DFT results

| Compound | Symmetry | Case | Functional | Result | experiment |
|---|---|---|---|---|---|
| CaY2Ag2Au | #107 | - | r²SCAN+SOC | electronic density of states near the Fermi level (within about 0.4 eV) 0.610 states/eV per atom | - |
| Pb2SbI | #166 | - | PET-OMAD-S (machine-learned potential) | modulus of rigidity (Hill average) 13.23 GPa; VRH Young's modulus 35.06 GPa; stiffness matrix element C11 50.49 GPa; stiffness matrix element C12 18.99 GPa; stiffness matrix element C13 29.45 GPa; stiffness matrix element C33 45.01 GPa | - |
| ordered Mg0.8Cd0.2Te | #160 | - | DFT-LDA | me* 0.13 m₀ | - |
| InVO4-III | - | ε_[100] = -1.6%, uniaxial | HSE06+BSE | ground-state direct-exciton binding energy 1.086 eV; first bright exciton energy EX 3.809 eV; BSE refractive index at 589 nm 2.096 | - |
| SrPdSi3 | #107 | - | HSE | lowest optical-branch frequency at the BZ center (negative for an imaginary mode) 128.1 cm⁻¹ | - |
| ZrPd2Ag | #139 | - | r²SCAN | atomic volume 16.7 Å^3/atom | - |
| RhSn2 | #225 | - | GGA-PBEsol | atomic volume 21.0 Å^3/atom | RhSn2 (I4/mcm): volume 19.37 Å³/atom (diffraction) |
| ordered Mg0.5Zn0.5O | #156 | under biaxial strain of +2% in the (0001) plane, other dimensions fixed | SCAN | strain energy 8.974 meV per atom; average in-plane stress (σxx + σyy)/2 (tensile > 0) 6.128 GPa | - |
| L11 PdAg | R-3m | - | r²SCAN | ab-plane electron-phonon resistivity at 300 K 3.455 μΩ cm; c-axis electron-phonon resistivity at 300 K 2.209 μΩ cm; λe-ph 0.144; electron mean free path at 300 K 46.94 nm | - |
| Rh2NiAl | #123 | - | MACE-MPA-0 (machine-learned potential) | formation energy -0.52 eV atom⁻¹ | - |
| SnPbZn2SeTe3 | #6 | - | GGA-PBEsol | formation energy -0.32 eV atom⁻¹ | - |
| LaCuOTe | P4/nmm | - | DD-RSH-CAM+SOC | computed minimum vertical band gap 2.526 eV | band gap 2.31 eV (293 K, optical absorption edge) |
| MoNi | #51 | at the lattice parameters of MoPt | HSE | electronic density of states near the Fermi level (within about 0.2 eV) 0.639 states/eV per atom; Fermi velocity averaged over the Fermi surface 4.004 10⁵ m/s | - |
| ordered AlP0.25As0.75 | #115 | (001) in-plane biaxial strain of +2% | HSE | computed bandgap 1.93 eV | - |
| AgCu7 | #225 | - | GGA-PBEsol | Poisson's ratio νH in the Hill approximation 0.333; longitudinal sound speed in the polycrystalline material 5.010 km s⁻¹; polycrystalline transverse sound velocity 2.506 km s⁻¹; θD from elastic constants 365.0 K | - |
| VCrIr3Mn3 | #187 | ε_[11-20] = +2%, uniaxial | SevenNet-l3i5 (machine-learned potential) | atomic volume 13.0 Å^3/atom | - |